Calculated properties

HISS run on BaNiSe₃ in P6₃/mmc, No. 194 (remark: doubtful) finished: calculated electronic band gap = 0.31 eV
PET-OMat-S (machine-learned potential) run on CaCu₄Sb₁₂ in Im3̄, No. 204 finished: modulus of rigidity (Hill average) = 14.63 GPa, VRH-averaged elastic modulus E = 40.56 GPa, c11 = 89.60 GPa, c12 = 43.93 GPa, c44 = 10.78 GPa, ν_VRH = 0.386
SevenNet-l3i5 (machine-learned potential) run on PdSn3P4 in Pc finished: E_form = -0.08 eV per atom
HSE06 run on MgGeIn₂O₅ in P3m1, No. 156 finished: energy at which optical absorption first reaches 10 per micrometre = 3.808 eV, reflectivity R(λ = 589 nm) = 16.31 %, real refractive index (589 nm) = 2.355, k (589 nm) = 0.000, real refractive index (193 nm) = 2.126, k (193 nm) = 1.426
r²SCAN run on C₅H₅ClIAs in P2₁/m, No. 11, at 2 GPa finished: effective mass of electrons = 1.43 m_0
SevenNet-l3i5 (machine-learned potential) run on SrInVF₆ in P312, No. 149 finished: B0 = 23 GPa
PBEsol run on FeO in P63/mmc, spins up-up-down finished: magnetization M = 0.63 μB per atom
Hartree-Fock run on Zn₂GeSiAs₄ in I4̄2m, No. 121 (remark: doubtful) finished: calculated minimum direct energy gap = 6.072 eV
revTPSS run on MnCoCdSi in P4mm, No. 99, +3.6% equibiaxial strain in (100) finished: calculated electronic band gap = 0.00 eV
rVV10 run on 2H-molybdenum ditelluride in P6₃/mmc, No. 194, +0.75% equibiaxial strain in (112̄0) finished: cell volume per atom = 26.9 Å³ per atom; vs lab value: unstrained MoTe2 (P63/mmc): volume 24.96 Å³/atom (diffraction)
r²SCAN run on Fe₂Ir₃ in C2/m, No. 12, spin spiral, turn angle 120° (remark: doubtful) finished: ΔE vs. the FM-start solution = 51.28 meV per Fe atom
PBEsol run on ErCoC in P4₂/mmc, No. 131 finished: maximum spin magnetic moment on a single atom = 2.672 Bohr magnetons
r²SCAN run on Cs₂SnF₄I₂ in I4/mmm, No. 139 finished: theoretical density = 4.440 g/cm^3, average nearest-neighbor distance = 2.537 Å, cell length a = 7.582 Å, c-axis length = 9.295 Å, first-shell ⟨d⟩ at the F site = 2.005 Å
PET-OMat-S (machine-learned potential) run on TiNi5 in P63/mmc finished: lowest optical phonon frequency at Γ (imaginary shown as negative) = -56.81 cm-1
PBEsol run on B₂Al₂P₃Sb in Cm, No. 8 finished: B0 = 102 GPa
LDA run on NaGaTe2 in R-3m finished: E_form = -0.43 eV per atom